DFT results

1. tetragonal Fe3Co4Ge [P4/mmm], at 2 GPa: DFT-HSE06 magnetic moment per atom 2.00 Bohr magnetons per atom
2. hexagonal Ca3ZnAl3In2 [P-62m]: SevenNet-0 (machine-learned potential) enthalpy of formation -0.33 eV per atom
3. orthorhombic BaCO3 [Imm2]: AM05 (remark: doubtful: it includes the strain energy of another functional's geometry) enthalpy of formation -2.24 eV per atom [experimental value: BaCO3 (Pnma): formation enthalpy = -1216 kJ/mol (298 K)]
4. PS [C2/c], at 4 GPa: vdW-DF-C09 volume 18.4 Å³/atom [experimental value: PS (C2/c) at ambient pressure: volume = 23.57 Å³/atom (diffraction)]
5. tetragonal Nb2Pt3Zn [P4/mmm]: DFT-PBEsol volume 15.2 Å³/atom
6. cubic Ba2NiTeO6 [Fm-3m]: DFT (LDA) (remark: not the ground state) maximum atom-resolved spin moment 1.521 Bohr magnetons
7. trigonal ordered ZnSe0.75Te0.25 [P3m1]: DFT-r2SCAN conduction-band effective mass 0.13 m₀
8. trigonal MgYIr2Ga2 [P-3m1]: r²SCAN+D3(BJ)-ATM+SOC volume 17.4 Å³/atom